We ran DFT (r2SCAN) on Ca3Nb4O12Cl2 [C2/c] and found that its mass density is 4.34 g cm⁻³, its decomposition energy ΔE_d (compound minus competing phases) is 17 meV per atom and its E_coh is 6.32 eV per atom.

We ran derived from a search for surface states (r2SCAN) on rock-salt magnesia and found that its surface-to-bulk band gap ratio (semilocal DFT) is 76 %.

When a (13-2) slab of CuGa2O2(PO4) [C2/m] is calculated with DFT (r2SCAN), the E_surf is 0.72 J/m².

When Nb3Cl7 [Cmce] is calculated with r2SCAN+rVV10, the volume per atom is 22.8 Å³/atom. As measured, it has a volume of 22.77 Å³/atom (diffraction).

We ran DFT (r2SCAN) on KFe12As6 [P-31m] and found that its enthalpy of formation is -0.12 eV per atom.

When the (111) surface of Er6Cu2Al [Immm] is calculated with DFT (r2SCAN), the work function φ is 3.42 eV.

When RbY3Hf2O9 [P21/m] is calculated with DFT-PBEsol, the calculated min. direct gap is 3.57 eV.

We ran r2SCAN+D4 on Ta37Se30 [Pm] and found that its enthalpy of formation is -0.66 eV per atom.